Calculated properties

crystal  space group  case  method  remark  result  lab value
B1 sodium bromide(0 0 1)  -  5.9 Å thick film  GGA-PBEsol  -  electron affinity 2.18 eV  NaBr (Fm-3m): electron affinity 0.4 eV (experimental parameter quoted from the review by Poole et al.)
ZnPb(1 1 0)  Pm$\bar{3}$m  10.4 Å thick film  GGA-PBE  -  computed band gap 0.00 eV  -
PbFCl-type bismuth(III) oxybromide  -  neutral hydrogen interstitial, relative to the pure elements, supercell of 24 atoms  PET-OMat-S+D3(BJ) (machine-learned potential)  -  defect formation energy 1.17 eV  -
t-zirconium(IV) oxide(1 0 0)  -  7.2 Å thick film  revPBE  -  ionization energy 5.86 eV  -
Hf$_4$Zr$_3$Al  P$\bar{6}$m2  -  SevenNet-0 (machine-learned potential)  -  bulk modulus 99 GPa  -
Zn$_5$S$_3$SeTe  Imm2  -  PET-OMAD-S+D3(BJ) (machine-learned potential)  -  bulk modulus 73 GPa  -
wurtzite InN  P63mc  (11-20) surface, 3.6 Å film  PBE+D3(BJ)  -  ionization energy 5.40 eV  -
ordered Ge$_{0.5}$Si$_{0.5}$O$_2$(0 0 1)  P2$_1$/c  4.7 Å thick film  HSE06@PBE  -  ionization energy 9.59 eV  -
CoCu  P$\bar{3}$m1  -  MACE-MPA-0 (machine-learned potential)  -  elastic constant C44 49.06 GPa; Poisson's ratio (Hill average) 0.325; longitudinal speed of sound in a polycrystal 5.219 km/s; transverse speed of sound in a polycrystal 2.659 km/s; elastic Debye temperature 394.1 K  -
NaCl-type gadolinium monosulfide(1 1 0)  -  7.8 Å thick film  r²SCAN  not the ground state  largest spin moment on one atom 7.090 μB  -
ScZnInO$_4$(11$\bar{2}$0)  R3m  8.6 Å thick film  MACE-MPA-0 (machine-learned potential)  -  surface energy 1.00 J/m2  -
Al2AsSb  R3m  neutral Sb vacancy, 28-atom cell, from the pure elements  GGA-PBE  doubtful: it includes the strain energy of another functional's geometry  defect formation energy 2.51 eV  -
FeB-type HfSi  Pnma  (010) surface, 5.6 Å film  GGA-PBEsol  -  mean distance to the nearest neighbour 2.520 Å; distance between the film's outermost nuclei 3.968 Å; shortest distance between two atoms 2.410 Å  -
Au$_2$S$_3$ (gold trisulfide)  Fdd2  (0 1 0) face, 3.5 Å thick film  MACE-MPA-0 (machine-learned potential)  -  surface energy 0.12 J/m2  -
hcp elemental magnesium  -  substitutional lithium atom, 1 out of 36  SCAN  doubtful: it includes the strain energy of another functional's geometry  substitution energy -0.12 eV  -
TiSiO$_4$ (titanium orthosilicate)  P2  -  GGA-PBE  -  lattice constant a 5.902 Å; lattice constant b 5.398 Å; lattice constant c 9.359 Å; density 2.338 g/cm³; mean distance to the nearest neighbour 1.691 Å; β of the conventional cell 90.04 °  -